First-principles data

| Compound | Symmetry | Case | Theory | Result | measured |
|---|---|---|---|---|---|
| ZrSnO3 | P4mm, No. 99 | ε_[110] = -0.5%, uniaxial | DFT-r2SCAN | m_e* 0.33 mₑ | - |
| Ni9Pt2Ge | I4/mmm, No. 139 | 67% unlike-species pairs, I4/mmm ordering | r²SCAN+rVV10 | electronic DOS in a window of about ±0.4 eV centered on the Fermi energy 0.916 states/eV per atom; spin polarization ratio near the Fermi energy -56.22 %; maximum local spin moment 0.826 μ_B | - |
| D022 Pd3Nb | - | biaxially strained by -2.4% in the (001) plane | PET-MAD-S 1.6 (machine-learned potential) | atomic volume 14.9 Å³ per atom | unstrained Pd3Nb (I4/mmm): volume 15.01 Å³/atom (diffraction) |
| Cu3Pt2Co | Pmmm, No. 47 | - | DFT-PBEsol | lattice parameter a 2.677 Å; cell length b 3.561 Å; lattice constant c 7.908 Å; crystallographic density D_x 14.09 g/cc; mean nearest-neighbour (NN) spacing 2.552 Å | - |
| MoSbF6 | R-3 | - | DFT-r2SCAN | maximum local spin moment 2.587 μ_B | - |
| Tl2ScYSe4 | P2/m, No. 10 | - | DFT-r2SCAN | bulk modulus K 45 GPa | - |
| Al2Co3Fe | P4/mmm, No. 123 | - | PBEsol+SOC | electronic DOS in a window of about ±0.2 eV centered on the Fermi energy 0.414 states/eV per atom; maximum local spin moment 2.763 μ_B; magnitude of the largest atomic orbital magnetic moment 0.050 μ_B | - |
| C10H10O4Te2 | P-1 | - | GW (G0W0@r²SCAN) | calculated bandgap 4.65 eV | - |